DFT results

| crystal | symmetry | system | theory | result | experiment |
|---|---|---|---|---|---|
| alpha-Fe2O3 | R-3c | - | DFT-r2SCAN | lattice parameter a 5.094 Å; lattice parameter c 13.77 Å; ρ 5.143 g cm⁻³; nearest-neighbor distance averaged over all atoms 1.966 Å; separation of the closest pair of atoms 1.966 Å | a = 5.036, c = 13.749 Å (α, hematite), density = 5.3 g/cm³ (haematite (α)) |
| Nb1 Se4 V1 | #10 | - | PBE+D3(BJ) | lattice parameter a 5.861 Å; lattice constant b 3.385 Å; lattice parameter c 6.014 Å; ρ 6.397 g cm⁻³; nearest-neighbor distance averaged over all atoms 2.516 Å; conventional-cell β 90.03 ° | - |
| Co1 Rh1 | #38 | with -1.2% equibiaxial strain applied parallel to (10-10) | DFT-PBEsol | lattice parameter a 4.088 Å; lattice constant b 2.588 Å; lattice parameter c 4.574 Å | - |
| zinc-blende GaP | F-43m | - | DFT-PBEsol | lattice parameter a 5.435 Å; ρ 4.166 g cm⁻³; nearest-neighbor distance averaged over all atoms 2.353 Å; average distance d$_{avg}$ from Ga to the 4 nearest atoms 2.353 Å | a = 5.451 Å (zincblende, 298 K), density = 4.129 g/cm³ (zinc-blende, X-ray density from lattice constant) |
| Ru | Fm-3m | Ni substituting for Ru, 1 in 27 | DFT-PBE | lattice parameter a 3.800 Å; ⟨d$_{NN}$⟩ (dopant site, 12-fold coordination) 2.695 Å; per-atom volume change ΔV/V$_{0}$ -0.639 % | - |
| Ge3 Si5 | #25 | - | DFT-PBEsol | lattice parameter a 3.911 Å; lattice constant b 3.915 Å; lattice parameter c 11.03 Å | - |
| N3 P1 Ti1 | #38 | - | DFT-PBEsol | lattice parameter a 2.821 Å; lattice constant b 5.328 Å; lattice parameter c 8.508 Å | - |
| C2 Hf1 Si1 | #156 | P-for-C substitution (next to 1 Hf and 3 Si), 1 of 18 replaced | DFT-r2SCAN | lattice parameter a 3.386 Å; lattice parameter c 5.436 Å; ⟨d$_{NN}$⟩ (dopant site, 4-fold coordination) 2.418 Å; per-atom volume change ΔV/V$_{0}$ 2.966 % | - |
| Al3 Ga1 O8 Zn2 | #8 | - | DFT (LDA) | lattice parameter a 16.95 Å; lattice constant b 3.066 Å; lattice parameter c 5.310 Å | - |
| As3 W2 | #12 | Si-for-As substitution (site 2 of 3), Si doping level: 5.56% | DFT-PBE | lattice parameter a 13.43 Å; lattice constant b 3.298 Å; lattice parameter c 9.668 Å; ⟨d$_{NN}$⟩ (dopant site, 4-fold coordination) 2.563 Å; per-atom volume change ΔV/V$_{0}$ -0.647 % | - |
| PbSrSn2O6 | P4/mmm | - | DFT-r2SCAN | lattice parameter a 4.074 Å; lattice parameter c 8.148 Å; ρ 7.714 g cm⁻³; nearest-neighbor distance averaged over all atoms 2.203 Å; average distance d$_{avg}$ from Pb to the 12 nearest atoms 2.896 Å | - |
| S5 Se3 Sn4 | #8 | - | DFT-PBEsol | lattice parameter a 12.76 Å; lattice constant b 7.550 Å; lattice parameter c 7.373 Å; ρ 4.954 g cm⁻³; nearest-neighbor distance averaged over all atoms 2.608 Å; conventional-cell β 124.6 ° | - |
| RbNaH2O2 | Pm | N substituting for O (5-fold site), under +1% of biaxial strain in the (001) plane (on the ordered crystal's own axes), 1 in 12 | DFT-PBE | lattice parameter a 4.339 Å; lattice constant b 4.171 Å; lattice parameter c 6.121 Å; average distance from the dopant site to its nearest neighbor 1.040 Å; per-atom volume change ΔV/V$_{0}$ -0.011 % | - |
| Ba2 O6 Ti1 Zr1 | #225 | - | DFT-r2SCAN | lattice parameter a 8.195 Å | - |
| YVO4 | I41/amd | - | DFT-PBEsol | lattice parameter a 7.100 Å; lattice parameter c 6.237 Å; ρ 4.306 g cm⁻³; nearest-neighbor distance averaged over all atoms 1.802 Å; separation of the closest pair of atoms 1.705 Å | a = 7.144 Å (tetragonal), density = 4.22 g/cm³ (298 K) |
| MoP | P-6m2 | - | DFT-PBEsol | lattice parameter a 3.208 Å; lattice parameter c 3.174 Å; ρ 7.451 g cm⁻³; nearest-neighbor distance averaged over all atoms 2.439 Å; separation of the closest pair of atoms 2.439 Å | a = 3.23 Å (hP2), density = 7.271 g/cm³ (X-ray) |
| Al2 Li3 Pd3 | #25 | Ag-for-Pd substitution (site 1 of 2), 1 of 12 replaced | DFT-PBE | lattice parameter a 4.295 Å; lattice constant b 5.685 Å; lattice parameter c 4.752 Å; ⟨d$_{NN}$⟩ (dopant site, 12-fold coordination) 2.765 Å; per-atom volume change ΔV/V$_{0}$ 0.932 % | - |
| As1 Ca3 Cl3 | #221 | - | DFT-r2SCAN | lattice parameter a 5.750 Å | a = 5.76 Å |
| WMo3S4Se4 | P3m1 | - | PBE+D3(BJ) | lattice parameter a 3.213 Å; lattice parameter c 24.82 Å | - |
| N2 Ti1 Zr1 | #166 | F-for-N substitution, 1 of 14 replaced | DFT-PBE | lattice parameter a 3.149 Å; lattice parameter c 15.44 Å; ⟨d$_{NN}$⟩ (dopant site, 6-fold coordination) 2.410 Å; per-atom volume change ΔV/V$_{0}$ 1.451 % | - |
| c-boron nitride | - | - | DFT-PBEsol | lattice parameter a 3.608 Å; ρ 3.510 g cm⁻³; nearest-neighbor distance averaged over all atoms 1.562 Å; separation of the closest pair of atoms 1.562 Å | a = 3.615 Å (cubic (fcc)), density = 3480 kg/m³ (cubic (β)) |
| Cd1 Hg1 Se1 Te1 | #156 | - | DFT (LDA) | lattice parameter a 4.419 Å; lattice parameter c 7.232 Å | - |
| Cl3 I1 K4 | #221 | - | DFT-r2SCAN | lattice parameter a 6.552 Å | - |
| Ge2 S1 Se3 | #5 | As-for-Se substitution (site 1 of 2), As doping level: 16.7% | DFT-r2SCAN | lattice parameter a 10.94 Å; lattice constant b 5.837 Å; lattice parameter c 5.655 Å; ⟨d$_{NN}$⟩ (dopant site, 2-fold coordination) 2.436 Å; per-atom volume change ΔV/V$_{0}$ -2.400 % | - |
| Ge6 Nb1 Ta2 | #21 | Si-for-Ge substitution (next to 5 Ge, 3 Nb and 2 Ta), Si doping level: 16.7% | DFT-PBEsol | lattice parameter a 4.911 Å; lattice constant b 8.499 Å; lattice parameter c 6.724 Å; ⟨d$_{NN}$⟩ (dopant site, 10-fold coordination) 2.750 Å; per-atom volume change ΔV/V$_{0}$ -1.555 % | - |
| CdTeMoO6 | P-421m | - | r2SCAN+D3(BJ) | lattice parameter a 5.265 Å; lattice parameter c 9.014 Å; ρ 5.742 g cm⁻³; nearest-neighbor distance averaged over all atoms 1.861 Å; average interlayer spacing 9.014 Å | a = 5.284 Å (tetragonal), density = 5.59 g/cm³ (tetragonal, directly measured density) |
| Al3 As4 Ga3 P2 | #156 | Si-for-Ga substitution (site 1 of 3), Si doping level: 11.1% | DFT-PBEsol | lattice parameter a 3.953 Å; lattice parameter c 19.44 Å; ⟨d$_{NN}$⟩ (dopant site, 4-fold coordination) 2.353 Å; per-atom volume change ΔV/V$_{0}$ -0.046 % | - |
| germanium(II) selenide (GeSe) | - | 2D sheet | DFT-PBEsol | lattice parameter a 3.944 Å; lattice constant b 4.067 Å; thickness between the outermost atoms 2.636 Å | - |
| La1 N1 O4 | #141 | - | DFT-PBE | lattice parameter a 7.089 Å; lattice parameter c 6.039 Å; ρ 4.748 g cm⁻³; nearest-neighbor distance averaged over all atoms 1.572 Å; separation of the closest pair of atoms 1.394 Å | - |
| Ge2 Mo1 Si2 W1 | #99 | Ga-for-Ge substitution (next to 1 Mo, 5 Si and 4 W), Ga doping level: 12.5% | DFT-PBEsol | lattice parameter a 3.247 Å; lattice parameter c 8.043 Å; ⟨d$_{NN}$⟩ (dopant site, 10-fold coordination) 2.668 Å; per-atom volume change ΔV/V$_{0}$ 0.100 % | - |
| shandite-type Co$_{3}$InSnS$_{2}$ | - | Sb-for-Sn substitution, 1 of 4 replaced | DFT-PBEsol | lattice parameter a 5.218 Å; lattice parameter c 13.35 Å; ⟨d$_{NN}$⟩ (dopant site, 6-fold coordination) 2.595 Å; per-atom volume change ΔV/V$_{0}$ -0.226 % | - |
| Ru5Rh | Pmm2 | Ag substituting for Rh, 12.5% Ag | DFT-PBE | lattice parameter a 2.725 Å; lattice constant b 12.93 Å; lattice parameter c 4.723 Å; ⟨d$_{NN}$⟩ (dopant site, 12-fold coordination) 2.743 Å; per-atom volume change ΔV/V$_{0}$ 0.485 % | - |